compound & symmetry & method & remark & result & lab value \\
\hline
rhombohedral Al1 Sb1 Te1 Zn1(10-11) slab & R3m & r2SCAN+rVV10 & may be polar & surface energy per unit area 0.80 J/m2 & - \\
hexagonal barium gadolinium palladium phosphide BaGdPd2P2 & P63/mmc & DFT-r2SCAN & - & bulk modulus B 92 GPa & - \\
AlN & F-43m & the RPA on the volume (on r2SCAN's orbitals) & - & volume in the random-phase approximation 10.59 Å³/atom & AlN (P63mc): volume = 10.43 Å³/atom (diffraction) \\
tetragonal Fe-Ni compound Fe5Ni4 & I4/mmm & DFT-r2SCAN & - & E_form -0.09 eV per atom & - \\
inverse trirutile Cr2WO6 & P42/mnm & r2SCAN+U & - & bulk modulus B 233 GPa & - \\
tetragonal cesium manganese hydride Cs3MnH5 & I4/mcm & DFT-r2SCAN & - & net magnetization 0.00 Bohr magnetons per atom & - \\
hexagonal lithium beryllium antimonide LiBeSb & P63mc & DFT-r2SCAN & - & ρ 4.50 g/cm^3; ΔE vs. competing phases 15 meV per atom; cohesion energy 2.97 eV per atom & - \\
monoclinic Mg3 S1 Se2 & Cc & DFT-HSE06 & - & calculated smallest valence-to-conduction band separation at the same k-point 3.81 eV & - \\
hexagonal manganese iron arsenide MnFeAs & P-62m & DFT-r2SCAN & - & bulk modulus B 85 GPa & - \\
orthorhombic vanadium chromium carbide VCr2C2 & Cmc21 & DFT-r2SCAN & - & net magnetization 0.00 Bohr magnetons per atom & - \\
tetragonal Ca2 O1 P2 Sr2 & I4/mmm & DFT-HSE06 & - & calculated VBM–CBM gap 1.88 eV & - \\
rhombohedral niobium nitride Nb3N2 & R-3c & DFT-r2SCAN & - & shear modulus 130 GPa; modulus of elasticity in tension 338 GPa & - \\